Simulation summary

orthorhombic chromium orthovanadate | DFT-r2SCAN | volume 11 Å³ per atom [experimental value: volume = 11.38 Å³/atom (diffraction)]
tetragonal germanium phosphide (P4/mmm) | r2SCAN+rVV10 | volume 18 Å³ per atom [experimental value: GeP (C2/m): volume = 20.75 Å³/atom (90 K, diffraction)]
trigonal MoAl5B2C2 (P3m1) | DFT-r2SCAN | volume 12 Å³ per atom
2H-tantalum(IV) sulfide | r2SCAN+D4 | volume 20 Å³ per atom [experimental value: volume = 19.18 Å³/atom (diffraction)]